DFT results

| Compound | Space group | System | Method | Result | measured |
|---|---|---|---|---|---|
| orthorhombic Sr(N$_{3}$)$_{2}$ | Fddd | - | r2SCAN | κ$_{L}$ along a at room temperature (BTE, r2SCAN) 1.60 W/(m K); κ$_{lat}$,b (300 K, BTE, r2SCAN) 1.88 W/(m K); c-axis lattice thermal conductivity at room temperature from the Boltzmann transport equation with r2SCAN 1.24 W/(m K); thermal-conductivity-weighted median phonon mean free path at room temperature from r2SCAN BTE calculations 10.1 nm; lattice contribution to the thermal conductivity at room temperature (directional average, single isotope per element, r2SCAN + BTE) 1.58 W/(m K); fractional four-phonon contribution to the inverse lifetime of heat-carrying phonons at room temperature from Boltzmann transport theory at the r2SCAN level 46.5 % | - |
| stannite-type Cu$_{2}$HgSiTe$_{4}$ | - | - | r²SCAN+rVV10 | incompressibility 57 GPa | - |
| Pd5SnTe2 | Pbam | - | r2SCAN | mass per unit volume 10.16 g/cm^3; decomposition energy ΔE$_{d}$ (compound minus competing phases) 162 meV per atom; cohesive energy 3.82 eV per atom; density of states at the Fermi level 0.39 per eV per atom | - |
| orthorhombic Pd$_{5}$Ga$_{3}$ | Pbam | - | r2SCAN | heat of formation -0.64 eV per atom | - |
| BaCu2SnSe4 | Ama2 | - | HSE06 | computed min. direct gap 1.57 eV | band gap = 1.72 eV (powder) |
| orthorhombic Mn$_{2}$VO$_{5}$ | Pnma | - | HSE06 | computed min. direct gap 2.34 eV | - |
| FePO$_{4}$-II | - | - | r²SCAN+U | computed E$_{g}$ 2.32 eV | - |
| chalcopyrite MgSiP$_{2}$ | - | - | r²SCANh | heat of formation -0.54 eV per atom | - |
| monoclinic Sr$_{2}$Mg$_{16}$In | Cm | spin-orbit: if heavy | anisotropic Eliashberg theory in r²SCAN | anisotropic Eliashberg T$_{c}$ (r2SCAN, with any spin-orbit correction) 0.0 K | - |
| rhombohedral AgAs$_{3}$ | R$\bar{3}$m | (10$\bar{1}$7) surface plane | r²SCAN+rVV10 | workfunction 4.49 eV | - |
| dolomite CaMg(CO$_{3}$)$_{2}$ | - | (10$\bar{1}$4) surface plane | r²SCAN+rVV10 | surface energy σ 0.70 J m⁻² | - |
| KSbO3 | R-3 | - | a thermal average over PBEsol's bands (fitted to HSE06's) | conductivity effective mass of holes from the HSE06 band structure 7.495 m₀ | - |
| Sr2Al2O5 | Ima2 | - | HSE06 | net magnetization 0.00 μB/atom | - |
| hexagonal FeNb$_{3}$S$_{6}$ | P6$_{3}$22 | - | r2SCAN | largest local moment 3.26 Bohr magnetons; saturation magnetization 0.00 T; unsigned degree of spin polarisation at E$_{F}$ 0.00 %; ferromagnetic stabilization energy relative to the lowest competing magnetic order -7 meV per magnetic atom | ordered moment = 3.8 μB (for Fe, 4.2 K) |
| orthorhombic MgMnSiO$_{4}$ | Pnma | - | r²SCAN+U | heat of formation -2.85 eV per atom | - |
| orthorhombic Mg$_{2}$TiO$_{2}$(BO$_{3}$) | Pbam | gap: own, wavelength: 193, period: 100, width: 30, height: 150 | r²SCAN, with independent particles | real part of the film's complex refractive index at 193 nm 2.16; film k at 193 nm 0.37 | - |